Simulation summary

C3H20Cl2N2O5Pt (space group No. 2), under 0.5 GPa / LDA / computed bandgap 1.90 eV
Co3Ag4Cu (space group P2/m), +1.5% biaxial strain in the (001) plane, other dimensions held / PBEsol / total magnetic moment per atom 0.63 μB per atom
Hf3Fe4Sn (space group No. 166) / r2SCAN+rVV10 / formation energy per atom -0.12 eV/atom
Ti10ON (space group No. 2), uniaxial strain ε = -1% along [001] / PBEsol / D(E) averaged from about 0.4 eV below to about 0.4 eV above EF 0.870 states/eV per atom / E_strain 0.892 meV atom⁻¹ / tension-positive uniaxial stress -2.038 GPa
cubic K2GeF6 / r²SCAN / θD^el 256.0 K
Mg3TaS4 (space group Cmmm) / HSE06 / D(E) averaged from about 0.2 eV below to about 0.2 eV above EF 0.243 states/eV per atom
BiO2 (space group No. 136), rutile-type starting structure / rSCAN (remark: doubtful: it includes the strain energy of another functional's geometry) / formation energy per atom -1.09 eV/atom
Ba4Bi2S (space group I4/mmm), at 3 GPa / PBE0 / computed bandgap 1.68 eV
CuAlSnSe4 (space group Imma), on the lattice of CuIrSnSe4 / r²SCAN / average nearest-neighbour interatomic distance 2.466 Å / ⟨dNN⟩ (Al site, 6-fold coordination) 2.574 Å
ordered CdS0.4Se0.2Te0.4 (space group No. 8) / PET-OMAD-S (machine-learned potential) / V/N 28.9 Å³ per atom
Al4B3Sb7 (space group No. 44) / HSE06 / computed smallest valence-to-conduction band gap at the same k-point 0.901 eV
Rb4RuO4 (space group No. 12) / r²SCAN (remark: doubtful) / hole conductivity effective mass (directional harmonic mean) 5.846 m_0
In3Ag2Co2Sb3 (space group No. 156), uniaxial strain ε = -2.4% along [1-100] / PBEsol / D(E) averaged from about 0.2 eV below to about 0.2 eV above EF 0.536 states/eV per atom / E_strain 2.015 meV atom⁻¹ / tension-positive uniaxial stress -1.360 GPa
CrMoP2 (space group No. 164) / PET-OMat-S (machine-learned potential) / energy relative to the P-6m2 ordering with 12% unlike pairs -6.227 meV atom⁻¹
In3GaP2As2 (space group C2) / PBEsol+D3(BJ) (remark: doubtful: it includes the strain energy of another functional's geometry) / relative energy E_rel (reference: Amm2 ordering) 2.180 meV atom⁻¹
Ti2Cr (space group No. 139), under biaxial strain of -1.5% in the (001) plane / r²SCAN / lattice parameter a 3.026 Å / c-axis length 9.757 Å / crystallographic density Dx 5.493 g/cc / average nearest-neighbour interatomic distance 2.569 Å / minimum first-shell distance around Cr 2.569 Å / distance from Cr to its farthest first-shell neighbor 2.569 Å
ScBiS3 (space group No. 11) / PBEsol / V/N 24.8 Å³ per atom
NiAs-type BeSe, under 2 GPa / HISS / V/N 14.3 Å³ per atom
MnCo7 (space group No. 225), under biaxial strain of -0.5% in the (110) plane / SevenNet-l3i5 (machine-learned potential) / V/N 10.3 Å³ per atom
Mg2Cu (space group No. 164) / WC / formation energy per atom 0.12 eV/atom; vs measured: Mg2Cu (Fddd): formation enthalpy -29.41 kJ/mol (calorimetry)
RbAg3F6 (space group No. 65) / r²SCAN / D(E) averaged from about 0.2 eV below to about 0.2 eV above EF 0.416 states/eV per atom
KGaTe2 (space group No. 122) / r²SCAN / V/N 36.4 Å³ per atom
zinc-blende SrO / optB88-vdW / V/N 21.9 Å³ per atom; vs measured: SrO (Fm-3m): volume 17.19 Å³/atom (298 K, diffraction)
Zr2Cu3AgGe4 (space group No. 21) / r²SCAN / D(E) averaged from about 0.2 eV below to about 0.2 eV above EF 0.324 states/eV per atom
Zr3W2 (space group I4/mmm) / rMS-RPBEl / D(E) averaged from about 0.2 eV below to about 0.2 eV above EF 1.472 states/eV per atom
GaBiSe2Te (space group No. 156) / HSE06+D3(BJ) (remark: doubtful: it includes the strain energy of another functional's geometry) / formation energy per atom -0.36 eV/atom
PrNiSi (space group P4/nmm) / PET-OMat-S (machine-learned potential) / elastic stiffness constant C44 31.33 GPa / isotropic Poisson ratio (VRH) 0.285 / longitudinal wave speed cL in a polycrystal 4.134 km/s / transverse acoustic velocity vT in polycrystalline form 2.267 km/s / θD^el 279.9 K
Gd2S3-type Y2O3, under 7.5 GPa / HSE06 / lattice parameter a 5.879 Å / cell length b 3.270 Å / c-axis length 12.65 Å / crystallographic density Dx 6.167 g/cc / average nearest-neighbour interatomic distance 2.238 Å / minimum first-shell distance around O 2.204 Å; vs measured: Y2O3 (Ia-3) at ambient pressure: density 5.01 g/cm³ (theoretical density)
Y2Fe2In (space group Cmmm), +1.6% biaxial strain in the (010) plane, other dimensions held / r²SCAN / average nearest-neighbour interatomic distance 2.584 Å / minimum first-shell distance around Fe 2.115 Å / distance from Fe to its farthest first-shell neighbor 2.115 Å
IrCuS4 (space group No. 10) / PET-MAD-S 1.6 (machine-learned potential) (remark: without LO-TO splitting) / top zone-centre optical mode 412 1/cm
PdNiCuSn (space group No. 47), +1.2% shear deformation between [001] and [010] / LDA / computed bandgap 0.00 eV
Ir2Ga5 (space group No. 15) / HSE12s / V/N 16.1 Å³ per atom